Simulation summary

Ag8Au2Te5Br30 (P-1) was studied in r²SCAN, where its bulk modulus K equals 8 GPa.

Within r2SCAN+rVV10, Be5Sb2Te4 (I-4m2) is found to have a bulk modulus K of 60 GPa.

Hf3TaMo4C8 (P2/m) was studied in r²SCAN, where its bulk modulus K equals 313 GPa.

Os2B3 (P63/mmc) was studied in r²SCAN, where its bulk modulus K equals 356 GPa. In experiments on it, the bulk modulus is 396 GPa (equation of state).

Hf3Si21N32 (P-6) was studied in r²SCAN, where its bulk modulus K equals 216 GPa.

Within r2SCAN+U, Zn2Mo3O8 (P63mc) is found to have a bulk modulus K of 191 GPa.

Y2RuRh (Fm-3m) was studied in r²SCAN, where its bulk modulus K equals 119 GPa.

CsCuTiSeS2 (Cmc2_1) was studied in r2SCAN+rVV10, where its bulk modulus K equals 33 GPa.